DFT results

SrScNi2Ga2 (P-3m1) by rev-vdW-DF2 -> volume 19.0 Å³/atom
Al2TeSe4 (C2/m) by HSE06+D3 -> volume 27.1 Å³/atom
C₃H₉ClPb (P2₁/m, no. 11) by r2SCAN+D3(BJ) -> volume 11.7 Å³/atom
ZrCu4Ga (F-43m) by PET-OMat-S (machine-learned potential) -> volume 14.1 Å³/atom
magnesium cadmium zinc oxide MgCd₂Zn₂O₅ (F222, no. 22) by PBEsol -> volume 13.5 Å³/atom
Na₆AsPS₈ (Pm, no. 6), [001] axis strained uniaxially by -1% by r2SCAN -> volume 26.2 Å³/atom
A15 Ta by r2SCAN -> volume 18.6 Å³/atom [experiment: Ta (P-421m): volume = 18.34 Å³/atom (diffraction)]
ZrNa₂SeO₆ (R3̄, no. 148) by r2SCAN -> volume 11.0 Å³/atom
scandium oxide ScO₂ (C2/m, no. 12) by HISS -> volume 10.4 Å³/atom
indium antimonide InSb (P6̄m2, no. 187) by AM05 -> volume 25.9 Å³/atom [experiment: InSb (F-43m): volume = 33.98 Å³/atom (diffraction)]
Ag2CaSiS4 (Pmn21), +3% biaxial strain in the (001) plane by r2SCAN -> volume 23.6 Å³/atom
C10H8Br2Cl2N2Pd (P-1) by HSE06+D3(BJ) -> volume 13.8 Å³/atom [experiment: volume = 14.00 Å³/atom (150 K, diffraction)]
Sc5Sb4Te (I4/m) by AM05 -> volume 24.5 Å³/atom
C₇H₆ClNO₄S (P1̄, no. 2), [001] axis strained uniaxially by -1% by rVV10 (remark: doubtful: the cell may not be fully relaxed) -> volume 10.8 Å³/atom [experiment: unstrained C7H6ClNO4S (P-1): volume = 11.39 Å³/atom (298 K, diffraction)]
BaPdAgGa (R3m) by LDA -> volume 23.3 Å³/atom
lithium strontium bismuth antimonide Li₄Sr₄Bi₃Sb (I4mm, no. 107), [100] axis strained uniaxially by +1.5% by HSE06 -> volume 29.1 Å³/atom